PET-OMAD-S (machine-learned potential) gives hexagonal CsTlY2Se4 (space group No. 187) a volume of 29.4 Å³/atom. MACE-MPA-0 (machine-learned potential) gives BeAg2SnO4 (space group I-4) a volume of 13.5 Å³/atom. GGA-PBEsol predicts that monoclinic AgIn2Sb (space group No. 8) has a volume of 23.5 Å³/atom. rev-vdW-DF2 predicts that 1T-palladium diselenide (+2% uniaxial strain along [0001]) has a volume of 20.7 Å³/atom. When unstrained PdSe2 (Pbca) is measured, the volume is 21.20 Å³/atom (diffraction). PET-OMAD-S (machine-learned potential) predicts that TiZnSi (space group Cmcm) has a volume of 14.4 Å³/atom. PET-OMat-S (machine-learned potential) predicts that orthorhombic K2LiI2Br (space group No. 71) has a volume of 37.9 Å³/atom. GGA-PBEsol gives hexagonal BaCdGe (space group No. 194) a volume of 29.4 Å³/atom. As measured, BaCdGe (P63/mmc) has a volume of 29.99 Å³/atom (diffraction). HSE gives MgBeHg2S4 (space group I-42m) a volume of 21.6 Å³/atom. PET-OMat-S (machine-learned potential) gives tetragonal Nb3ZnPt4 (space group No. 139) a volume of 16.2 Å³/atom. SevenNet-0 (machine-learned potential) predicts that CsKSb2SSe3 (space group P1) has a volume of 39.3 Å³/atom. SCAN predicts that hexagonal SnGe (space group No. 186) (-1% uniaxial strain along [0001]) has a volume of 28.6 Å³/atom. SevenNet-0 (machine-learned potential) predicts that hexagonal BaRh3B2 (space group No. 191) (+1% biaxial strain in the (0001) plane) has a volume of 14.7 Å³/atom. HISS gives tetragonal Ba4ZnAu (space group No. 123) a volume of 45.4 Å³/atom. r²SCAN gives hexagonal silicon(IV) oxide (space group No. 182) a volume of 15.7 Å³/atom. When SiO2 (P3221) is measured, the volume is 12.56 Å³/atom (298 K, diffraction). r²SCAN predicts that VMnAl2 (space group Imm2) has a volume of 12.7 Å³/atom. r²SCAN gives trigonal Ca2ZnF6 (space group No. 164) a volume of 11.6 Å³/atom. r2SCAN+D3(BJ) gives rhombohedral HgGaSSe (space group No. 160) a volume of 23.8 Å³/atom. GGA-PBEsol predicts that rhombohedral InGaAl2O6 (space group No. 160) has a volume of 10.3 Å³/atom. PBEsol+U predicts that trigonal BaPBiO6 (space group No. 149) has a volume of 14.5 Å³/atom. rigid-ion Morse (force field) predicts that CaAl2SiGeO8 (space group P3) has a volume of 12.9 Å³/atom. HSE gives HgZn3Se2Te2 (space group R3m) (+2% uniaxial strain along [1-100]) a volume of 27.8 Å³/atom. SG4 predicts that rhombohedral Zn2ScAl3O8 (space group No. 166) has a volume of 10.0 Å³/atom. r2SCANh gives KAgGeCl6 (space group F-43m) a volume of 24.0 Å³/atom. GGA-PBEsol gives In2Ga3BAs6 (space group Pmm2) a volume of 22.7 Å³/atom.